MgAgBi [F-43m] by r²SCAN+rVV10 → cell volume per atom 24.4 A^3/atom
LaReSi2 [Cmcm, #63] by PBEsol → cell volume per atom 19.0 A^3/atom
Na2Ca5I12 [C2/m] by r2SCAN → cell volume per atom 41.3 A^3/atom
Th3RhAl5 [P-62m] by r2SCAN → cell volume per atom 22.1 A^3/atom
PbSbO2Cl [Cmcm] by r2SCAN → cell volume per atom 19.0 A^3/atom [lab value: volume 18.69 Å³/atom (diffraction)]
NaSb [P4/mmm, #123] by r2SCAN → cell volume per atom 25.6 A^3/atom [lab value: NaSb (P21/c): volume 29.80 Å³/atom (diffraction)]
potassium magnesium chloride [P4/mbm, #127] by r²SCAN+rVV10 → cell volume per atom 23.7 A^3/atom
PTc [P6_3/mmc, #194] by r2SCAN → cell volume per atom 14.0 A^3/atom
BiLiO2 [Pmn2_1, #31] by r2SCAN → cell volume per atom 14.6 A^3/atom [lab value: BiLiO2 (Ibam): volume 14.51 Å³/atom (diffraction)]
BeTe [F-43m] by HSE06 → cell volume per atom 22.4 A^3/atom
BiPbPd2Rb [Cmcm, #63], ISPIN = 1 by r2SCAN → cell volume per atom 28.5 A^3/atom
IrLi2Pt [P-6m2, #187] by r²SCAN+rVV10 → cell volume per atom 13.2 A^3/atom
trirutile zinc tantalate by r²SCAN+D4 → cell volume per atom 11.4 A^3/atom [lab value: ZnTa2O6 (Pbcn): volume 11.32 Å³/atom (diffraction)]
Br4Cl2Cs2HgTl [I4/mmm, #139] by r²SCAN+rVV10 → cell volume per atom 34.0 A^3/atom
Pd2Se3Te4 [R3, #146] by r²SCAN+rVV10 → cell volume per atom 23.7 A^3/atom
Ca5Sb2Sn [I4/mcm, #140] by PBEsol → cell volume per atom 29.4 A^3/atom
Cd2Cl5Zr [I4/m, #87] by r²SCAN+D4 → cell volume per atom 29.5 A^3/atom
InNi2Sn3 [Fmm2, #42] by r2SCAN → cell volume per atom 18.5 A^3/atom
SrGa2Sn2 [I4/mmm] by r2SCAN → cell volume per atom 25.9 A^3/atom
PbC4O4 [I4/mcm] by r²SCAN+rVV10 → cell volume per atom 12.4 A^3/atom
AcH3Li [Pm-3m, #221] by BEEF-vdW → cell volume per atom 12.3 A^3/atom
In2Sn [I4/mmm, #139] by r2SCAN → cell volume per atom 26.7 A^3/atom
inverse Heusler CoFe2Si [F-43m, #216] by r2SCAN → cell volume per atom 10.8 A^3/atom
LaTcPO [P4/nmm] by r2SCAN → cell volume per atom 17.8 A^3/atom
SrAsH [Cmcm] by r2SCAN → cell volume per atom 20.2 A^3/atom
Co2KLiO4 [R-3m, #166] by PBEsol → cell volume per atom 9.3 A^3/atom
NZnZr6 [R-3, #148] by r2SCAN → cell volume per atom 19.8 A^3/atom
BaI6In4 [C2/m, #12] by r²SCAN+rVV10 → cell volume per atom 44.4 A^3/atom
H2PdSr [P4/mbm, #127] by r2SCAN → cell volume per atom 13.9 A^3/atom
fluorite-type magnesium fluoride [Fm-3m, #225] by r²SCAN+U → cell volume per atom 9.9 A^3/atom [lab value: MgF2 (P42/mnm): volume 10.88 Å³/atom (diffraction)]
BaS6SrTe2 [R3, #146] by r2SCAN → cell volume per atom 30.4 A^3/atom
InReZr2 [P4/mmm, #123] by r2SCAN → cell volume per atom 19.7 A^3/atom